DFT results

With PET-OMAD-S (machine-learned potential), we obtain for Ge2ScSbTe5 (R3m) (remark: doubtful: it includes the strain energy of another functional's geometry) a formation energy per atom of -0.39 eV per atom.

With MACE-MPA-0 (machine-learned potential), we obtain for C7Sn (Cm) (remark: without LO-TO splitting) a highest Γ-point phonon frequency of 1272 cm-1.

Experimentally, BaTiO3 (R3m) has a volume of 12.83 Å³/atom (diffraction). Calculations on rhombohedral barium metatitanate with PBE yield an average volume per atom of 13.4 Å^3/atom.

With r2SCAN+rVV10, we obtain for VSSe (P3m1) a spin polarization around the Fermi energy of 24.36 %.

Calculations on ordered Ba₀.₅Sr₀.₅MnO₃ (P6̄m2) with LDA (remark: not the ground state; doubtful: it includes the strain energy of another functional's geometry) yield a formation energy per atom of -2.71 eV per atom.

Calculations on ordered Hf₀.₅Zr₀.₅NbO₄ (Pm) with MACE-MPA-0 (machine-learned potential) yield a formation energy per atom of -3.03 eV per atom.

Calculations on cubic perovskite strontium zirconium trioxide with PBE0@PBE yield a calculated minimum vertical band gap of 6.285 eV.

Experimentally, unstrained HgS (P3121) has a band gap of 2.0 eV (red form). With HSE06@PBE, we obtain for cinnabar (mercury(II) sulfide) (biaxially strained by -0.75% in the (101̄0) plane) a calculated minimum vertical band gap of 1.952 eV.

With SevenNet-0 (machine-learned potential), we obtain for Hf₂Zr₄CS₅ (P3m1) (remark: doubtful: it relaxed to a cell whose proportions differ from the given one's by over 8%) a wavenumber of the lowest-lying optical phonon at the Brillouin zone centre (negative if imaginary) of 34.98 cm-1.

With TPSS, we obtain for La₂BiInO₆ (P6̄m2) a m_e* of 0.69 m₀.

Calculations on CoAuGeSi (Pmn2₁) with PBEsol yield an electronic density of states near the Fermi level (within about 0.2 eV) of 0.380 states/eV per atom.

With PBE+U, we obtain for Ag₄CoO₃ (Cc) a formation energy per atom of -0.42 eV per atom.

With PBEsol, we obtain for ordered Sn₀.₅Ge₀.₅ (Pm) ([010]–[001] shear strain: +2.25%) an electronic density of states near the Fermi level (within about 0.4 eV) of 0.087 states/eV per atom, a total energy per atom referenced to zero strain of 1.251 meV per atom and a shear component of the stress tensor of 0.634 GPa.

Calculations on LaPt₅ (P6/mmm) with PBE (remark: doubtful) yield an electronic density of states near the Fermi level (within about 0.2 eV) of 0.746 states/eV per atom.

Calculations on ordered In₀.₆₂₅Al₀.₂₅Ga₀.₁₂₅Se (C2) with r2SCAN yield a mass density of 5.138 g/cc, an avg. NN distance r_NN of 2.588 Å, a unit cell dimension a of 11.50 Å, a lattice parameter b of 6.485 Å, a unit-cell parameter c of 11.53 Å and a β (conventional cell) of 90.13 °.

With PBE, we obtain for ordered MnS₀.₅Se₀.₅ (R3̄m) (+4.5% biaxial strain in (0001), no Poisson relaxation) a magnetic moment per atom of 0.00 μ_B/atom.

With PBE+D3(BJ), we obtain for ordered Cd₀.₅Zn₀.₅HF (Cmmm) a unit cell dimension a of 6.015 Å, a lattice parameter b of 7.365 Å, a unit-cell parameter c of 3.220 Å, a mass density of 5.071 g/cc and an avg. NN distance r_NN of 1.902 Å.

With PBE, we obtain for YLiOTe (P3m1) (remark: without LO-TO splitting) a highest Γ-point phonon frequency of 483 cm-1.

With SevenNet-0 (machine-learned potential), we obtain for HfNbCl₆ (Fm3̄m) an average volume per atom of 30.2 Å^3/atom.

In experiments on V4Zn5 (I4/mmm), the volume is 14.22 Å³/atom (diffraction). Calculations on V₄Zn₅ (I4/mmm) with PBEsol yield an average volume per atom of 13.4 Å^3/atom.

Experiment gives unstrained BN (F-43m) a volume of 5.91 Å³/atom (diffraction). Calculations on cubic boron nitride (biaxially strained by -1.5% in the (111) plane) with r2SCAN yield an average volume per atom of 5.7 Å^3/atom.

Calculations on ordered AlP₀.₂₅As₀.₃₇₅Sb₀.₃₇₅ (P3m1) (uniaxial strain ∥ [0001]: -1.2%) with PBE (remark: doubtful: the gap is so narrow that the bands may be crossed or inverted) yield a calculated minimum vertical band gap of 0.086 eV.

With PBEsol, we obtain for a sheet of CrFeBr₆ (under an in-plane biaxial strain of +0.8%) (remark: not the ground state) a CBM depth below vacuum of 6.15 eV.

Calculations on K₂S₂O₄ClF (Pm) (uniaxial strain ∥ [100]: -2%) with HSE06@PBE yield a calculated band gap of 2.64 eV.